According to HSE06, a (1 1 0)-oriented surface of cubic SnPo [F-43m] (12.7 Å film) (remark: doubtful: it includes the strain energy of another functional's geometry) has a specific surface energy of 0.00 J m⁻².

At the HSE06 level, a (0 0 1)-oriented surface of orthorhombic CaSn2Te3 [Immm] (13.4 Å film) shows a specific surface energy of 0.38 J m⁻².

At the r2SCAN level, a (1 0 1)-oriented surface of tetragonal Ru2IrSi3 [P4/mmm] (11.2 Å film) shows a theoretical energy gap of 0.00 eV.

According to r2SCAN, a neutral nickel-site vacancy (next to 8 Co, 2 Cu and 2 Ni) in orthorhombic Co6Ni3Cu [Amm2] (30-atom cell) has a mean outward displacement of first-shell atoms from the defect site of -0.025 Å and a maximum host-atom displacement of 0.065 Å.

At the HSEsol level, monoclinic AgH3NBr [P2_1/m] shows a theoretical largest Eg near the Fermi energy of 3.518 eV and a theoretical highest occupied to lowest unoccupied eigenvalue gap of 3.518 eV.

According to PET-OMAD-S (machine-learned potential), hexagonal lead monotelluride [P6_3/mmc] has an enthalpy of formation of -0.34 eV atom⁻¹. Experimentally, PbTe (Fm-3m) has a formation enthalpy of -0.364 eV/atom.

According to r2SCAN, tetragonal Y2ScGe2 [P4/mbm] has an enthalpy of formation of -0.95 eV atom⁻¹.

At the HSE12s level, a (1 1 0)-oriented surface of tetragonal Mg4MnPd5 [P4/mmm] (8.5 Å film) (remark: not the ground state) shows a theoretical energy gap of 0.00 eV.

At the LDA level, a (1 0 0)-oriented surface of tetragonal In2AlN3 [I-4m2] (6.7 Å film) shows an ionization potential of 5.55 eV.

According to HSE06, the (11-20) surface of Pt2Zn4AlSi [P-6m2] (6.3 Å film) has a vacuum work function of 4.76 eV.

At the r2SCAN level, a (0001)-oriented surface of hexagonal CrRu3 [P6_3/mmc] (6.3 Å film) (remark: doubtful) shows a net spin moment of 0.32 μB per atom.

According to MACE-MPA-0 (machine-learned potential), L12 MnPd3 [Pm-3m] has a volume per atom of 15.4 Å³/atom. In the lab, MnPd3 (I4/mmm) shows a volume of 14.83 Å³/atom (diffraction).

At the SCAN level, trigonal KMgSbCl6 [P312] shows an enthalpy of formation of -1.67 eV atom⁻¹.

According to PBEsol, tetragonal CsKMg2Sb2 [P4mm] has a volume per atom of 33.8 Å³/atom.

At the PET-MAD-S 1.6 (machine-learned potential) level, a neutral platinum self-interstitial in triclinic HfTa2Pt2S10 [P-1] (30-atom cell, from the pure elements) (remark: doubtful: it includes the strain energy of another functional's geometry) shows a defect formation energy of 0.73 eV.

At the AM05 level, an yttrium-on-strontium substitution (site 1 of 2) in tetragonal Sr2Ag2SeTeF2 [P4mm] (1 in 8) (remark: doubtful: it includes the strain energy of another functional's geometry) shows a ΔE_sub of 1.36 eV.

According to PBEsol, the (100) surface of Rb3NiO2 [P42/mnm] (6.2 Å film) has a theoretical energy gap of 0.00 eV.

According to r2SCAN, Ge substituting for Sb (site 2 of 2) in Ga2Al2As3Sb [Cm] (1 in 6) has an a-axis lattice constant of 7.043 Å, a b of 4.068 Å, a lattice constant c of 26.93 Å, an avg. dopant–NN distance (4 neighbors) of 2.420 Å and a change in cell volume per atom of -1.130 %.

According to LDA, a neutral germanium-site vacancy (site 5 of 5) in orthorhombic SnGe11 [C222] (24-atom cell) has an electronic density of states near the Fermi level (within about 0.4 eV) of 0.234 states/eV per atom.

At the LDA level, Ti2InN MAX phase (remark: doubtful: it includes the strain energy of another functional's geometry) shows an enthalpy of formation of -1.47 eV atom⁻¹.

At the MACE-MPA-0 (machine-learned potential) level, cubic HfTiMoNi [F-43m] (remark: without LO-TO splitting) shows a top zone-centre optical mode of 196 cm-1.

At the GAM level, a (0 1 0)-oriented surface of monoclinic calcium magnesium tungstate [P2_1/c] (8.3 Å film) shows an ionization potential of 5.46 eV.

According to HISS, monoclinic Nb2MnIr3 [P2/m] has an electronic density of states near the Fermi level (within about 0.4 eV) of 0.379 states/eV per atom, a spin polarization around the Fermi energy of -37.42 % and a highest spin magnetic moment among all atomic sites of 4.101 Bohr magnetons.

According to PBEsol, In3Te2 [R-3m] has a K0 of 37 GPa.